Simulation summary

formula	symmetry	case	method	cell volume per atom [Å3/atom]	experiment
ZrGeO4	I4_1/amd	-0.5% (001) biaxial strain	PET-MAD-S 1.6 (machine-learned potential)	11.7	unstrained ZrGeO4 (I41/a): volume 10.41 Å³/atom (diffraction)
YAuO2	P6_3/mmc	-	MACE-MPA-0 (machine-learned potential)	17.1	-
InCl2I	C2/m	-	rVV10	35.6	-
ordered In0.5Al0.5P0.75As0.25	R3m	-	PET-OMAD-S (machine-learned potential)	23.5	-
ReOs7	P-6m2	-	LDA	13.6	-
GaSnSbTe4	R3m	-	optPBE-vdW	32.0	-
BaN2	C2/c	-	r²SCAN+SOC	18.5	volume 18.37 Å³/atom (295 K, diffraction)
Pb2MgSnTe4	R3m	-1% (11-20) biaxial strain	CHGNet 0.3.0 (machine-learned potential)	32.6	-